GFN1-xTB (tight binding) gives Al<sub>2</sub>Ga<sub>2</sub>P<sub>3</sub>As (#38) (uniaxial [010] strain of -2.4%) a volume of 21.8 Å³ per atom.
r2SCAN meta-GGA predicts that GaAlN2 (P3m1) (+1% biaxial strain in the (0001) plane) has a hole mass (harmonic mean over directions) of 0.558 m_e.
AM05 predicts that Co<sub>5</sub>Fe<sub>3</sub> (#6) has a density of states within about 0.2 eV of the Fermi level of 0.815 states/eV per atom, a spin polarisation near the Fermi level of -43.68 % and a largest spin moment on one atom of 2.579 μB.
WC gives Mg<sub>5</sub>Li<sub>3</sub> (#156) (in the Li<sub>3</sub>Ag<sub>5</sub> lattice) a density of states within about 0.2 eV of the Fermi level of 0.368 states/eV per atom.
r2SCAN meta-GGA gives MoVSn2S8 (C2/m) a density of states within about 0.4 eV of the Fermi level of 0.482 states/eV per atom.
HSE06@PBE predicts that AgLiGeO<sub>3</sub> (#25) has a calculated band gap of 1.92 eV.
DFT (PBE) predicts that Bi<sub>4</sub>AlCdSr<sub>2</sub> (#119) (-1.5% (001) biaxial strain) has a density of states within about 0.2 eV of the Fermi level of 0.238 states/eV per atom, an energy relative to the unstrained cell of 3.326 meV/atom and a mean in-plane stress, positive in tension of -1.112 GPa.
PBE+D3(BJ) predicts that InVS2Se2 (Cm) has a net moment of 0.33 μB per atom.
Experimentally, Cu2SrSb2 (P4/nmm) has a = 4.516, c = 10.901 Å (CaBe2Ge2-type tetragonal, 300 K, powder XRD). r2SCAN meta-GGA gives Cu<sub>2</sub>SrSb<sub>2</sub> (#129) a lattice constant a of 4.564 Å, a lattice constant c of 10.79 Å, a density of 6.774 g/cm³, a mean distance to the nearest neighbour of 2.786 Å, a shortest distance from Sr to its first shell of neighbours of 3.429 Å and a longest distance from Sr to its first shell of neighbours of 3.952 Å.
r2SCAN meta-GGA predicts that tetragonal YOCl (#129) ([001], [100] shear strain component = +2.25%) has a static permittivity of 16.2.
revPBE gives NbCrC<sub>2</sub> (#166) (remark: doubtful: it includes the strain energy of another functional's geometry) an energy of formation of -0.21 eV per atom.
DFT (PBE) gives chalcopyrite MgSiN2 (I-42d) (+0.75% biaxial strain in the (001) plane) a lowest optical phonon at the zone centre (negative if imaginary) of 282.4 cm⁻¹ and a mean electronic relative permittivity of 4.465.
In the lab, unstrained Mn5Si3 (Mn5Si3 type, P63/mcm) shows a = 6.91, c = 4.814 Å. In the lab, unstrained Mn5Si3 (hexagonal, P63/mcm) shows a density of 6.02 g/cm³ (theoretical density). DFT (PBEsol) gives Mn<sub>5</sub>Si<sub>3</sub> (#193) (uniaxial [11-20] strain of -1%) a lattice constant c of 4.554 Å, a density of 6.822 g/cm³, a mean distance to the nearest neighbour of 2.280 Å, a shortest distance from Si to its first shell of neighbours of 2.277 Å, a longest distance from Si to its first shell of neighbours of 2.684 Å and a mean transverse strain of 0.254 %.
HSE06@PBE gives MoSeTe (#187) a calculated smallest direct gap of 0.799 eV.
r2SCAN meta-GGA gives Mg2Zn5O7 (R3m) (at 16 GPa) a lattice constant a of 3.130 Å, a lattice constant c of 53.57 Å, a density of 5.342 g/cm³, a mean distance to the nearest neighbour of 1.913 Å, a shortest distance from O to its first shell of neighbours of 1.902 Å and a longest distance from O to its first shell of neighbours of 1.923 Å.
SevenNet-0 (machine-learned potential) gives LiNaSO (#156) a lowest optical phonon at the zone centre (negative if imaginary) of -72.01 cm⁻¹.
When InSb (F-43m) is measured, the volume is 34.12 Å³/atom (diffraction). DFT (PBEsol) predicts that InSb (#71) has a volume of 26.7 Å³ per atom.
As measured, Ni (Fm-3m) has a volume of 10.94 Å³/atom (diffraction). DFT-LDA gives Ni (#225) a volume of 10.1 Å³ per atom.
r2SCAN meta-GGA predicts that PtCo<sub>3</sub>Fe<sub>4</sub> (#65) has a net moment of 2.29 μB per atom.
SevenNet-0 (machine-learned potential) gives Ru<sub>2</sub>TiSr<sub>3</sub>O<sub>9</sub> (#65) (uniaxial [100] strain of +1.5%) a volume of 12.5 Å³ per atom.
EAM (force field) predicts that Ni<sub>8</sub>CoFe<sub>3</sub> (#10) has a volume of 11.1 Å³ per atom.
In experiments on WNiO4 (P2/c), a = 4.6, b = 5.666, c = 4.912 Å (powder X-ray diffraction, on the paper's own axes). r2SCAN meta-GGA gives wolframite-type WNiO<sub>4</sub> (uniaxial [001] strain of -2.4%) a lattice constant a of 4.624 Å, a lattice constant b of 5.704 Å, a lattice constant c of 4.801 Å, a density of 8.039 g/cm³, a mean distance to the nearest neighbour of 1.875 Å and a shortest distance from O to its first shell of neighbours of 1.810 Å.
GW (G₀W₀@PBE) gives Ta<sub>2</sub>LiAgO<sub>6</sub> (#65) a calculated band gap of 2.97 eV.
DFT (PBEsol) gives Ga<sub>3</sub>In<sub>3</sub>N<sub>4</sub>As<sub>2</sub> (#156) a lattice constant a of 3.562 Å, a lattice constant c of 18.42 Å, a density of 6.234 g/cm³ and a mean distance to the nearest neighbour of 2.154 Å.